## AgCrSe2 (R3m)
DFT-PBEsol results
calculated energy gap: 0.27 eV
experiment: band gap 0.5 eV (ordered layered phase, single crystal, optical conductivity from reflectivity)

## CdSe (Fm-3m)
PET-OMAD-S (machine-learned potential) results
mean atomic volume: 22.3 Å^3/atom
experiment: CdSe (P63mc): volume 28.05 Å³/atom (diffraction)

## BaTaAsO2 (P4/mmm)
SevenNet-l3i5 (machine-learned potential) results
polycrystalline shear modulus in the Voigt-Reuss-Hill approximation: 66.07 GPa
modulus of elasticity (Hill average): 170.0 GPa
elastic stiffness c11: 268.9 GPa
elastic stiffness c12: 142.7 GPa
elastic stiffness c13: 35.99 GPa
elastic stiffness c33: 247.4 GPa

## SnSiO4 (F-43m)
SCAN results
remark: doubtful
m_h* (harmonic average over directions): 2.580 m_e

## CdS, sheet
DFT-PBE results
electron affinity: 4.40 eV

## Ni2PI (Pmn21), keeping the Cr2PI lattice
DFT-PBE results
electronic density of states near the Fermi level (within about 0.2 eV): 0.630 states/eV per atom

## WMoTe4 (P-6m2)
DFT (LDA) results
effective mass of electrons: 0.40 m_e

## InGaPAs (C2), ordered, space group C2
MACE-MPA-0 (machine-learned potential) results
formation enthalpy: -0.30 eV per atom

## PbSrTiSnO6 (P4/mmm)
DFT-PBE results
calculated smallest direct gap: 2.167 eV

## ScGaO3 (C2/m), uniaxially strained by -2% along [100]
PET-OMat-S+D3(BJ) (machine-learned potential) results
elastic strain energy: 2.206 meV/atom
uniaxial tensile stress (negative in compression): -2.977 GPa

## CuAg (Pm-3m)
AM05 results
electronic density of states near the Fermi level (within about 0.2 eV): 0.285 states/eV per atom
avg. Fermi velocity v_F: 12.63 10⁵ m/s
elastic stiffness c11: 133.4 GPa
elastic stiffness c12: 133.8 GPa
elastic stiffness c44: 82.94 GPa

## GeSc4Te7 (P-3m1)
DFT-PBEsol results
m_h* (harmonic average over directions): 0.374 m_e

## Ti2Mo2VN5 (I4mm)
RPBE results
electronic density of states near the Fermi level (within about 0.2 eV): 0.492 states/eV per atom

## WMoN2 (Pmm2)
MACE-MPA-0 (machine-learned potential) results
incompressibility: 439 GPa

## Hf2P (P-62m)
PW91 results
electronic density of states near the Fermi level (within about 0.2 eV): 0.668 states/eV per atom

## Al12Sb3PAs8 (Cm), (001) biaxial strain, ε = +1.5%
DFT-PBE results
first-shell P bond distance (max.): 2.467 Å
strain component in the direction normal to (001): -1.144 %

## Hg3STe2 (I-4m2)
B3LYP results
remark: doubtful: the k-mesh, or the interpolation on it, may be too coarse
calculated smallest direct gap: 0.352 eV

## γ-Si3N4, +2.4% (001) biaxial strain, out-of-plane dimension fixed
HSE06@PBE results
calculated smallest direct gap: 4.331 eV
experiment: unstrained Si3N4 (Fd-3m): band gap 5.05 eV

## GeSi4C4Sn (P3m1)
GFN1-xTB (tight binding) results
mean atomic volume: 13.6 Å^3/atom

## Ta2Hf2CN3 (P-6m2), keeping the Ta2Nb2CN3 lattice
DFT-PBE results
remark: doubtful
electronic density of states near the Fermi level (within about 0.2 eV): 0.327 states/eV per atom

## WSeS (P-3m1), uniaxially strained by -1.2% along [1-100]
HSE06@PBE results
calculated energy gap: 1.31 eV
experiment: WSeS (P3m1): optical gap 1.84 eV (film, 1 layer, photoluminescence band centre)

## Ca4ZnO5 (I4/mmm), uniaxially strained by -3% along [001]
rigid-ion Morse (force field) results
mean atomic volume: 12.7 Å^3/atom

## Hf2Cr3CN4 (R-3m)
DFT-PBEsol results
formation enthalpy: -0.86 eV per atom

## SrPbSn2O6 (P4/mmm)
DFT-HSE06 results
calculated smallest direct gap: 4.112 eV

## WMoS3Te (P3m1), (0001) biaxial strain, ε = -3%
vdW-DF-cx results
calculated smallest direct gap: 1.039 eV

## Si3GeO8 (Pmm2)
DFT-PBE results
formation enthalpy: -2.31 eV per atom

## r-BN (R3m)
DFT (LDA) results
incompressibility: 143 GPa
experiment: bulk modulus 33.4 GPa (rhombohedral, energy-dispersive XRD)

## TiYO3 (P3m1)
DFT-PBE results
density: 5.063 g/cm³
mean distance to the closest neighbouring atom: 2.129 Å
lattice parameter along the a axis: 3.482 Å
c: 5.769 Å
⟨d⟩ from the Ti site to its 7 NNs: 2.257 Å

## BaMn2SnO6 (P4/mmm), at 6 GPa
DFT-PBEsol results
mean atomic volume: 10.9 Å^3/atom

## InGe2SbS5, sheet, +3.6% biaxial strain in its plane
DFT-PBE results
remark: doubtful
valence band maximum below the vacuum level: 5.83 eV

## Hf2ZrTiO8 (I-42m), uniaxially strained by -1% along [110]
DFT-r2SCAN results
mean atomic volume: 10.9 Å^3/atom

## AlB3N4 (P-6m2)
PBE+D3(BJ) results
calculated smallest direct gap: 3.503 eV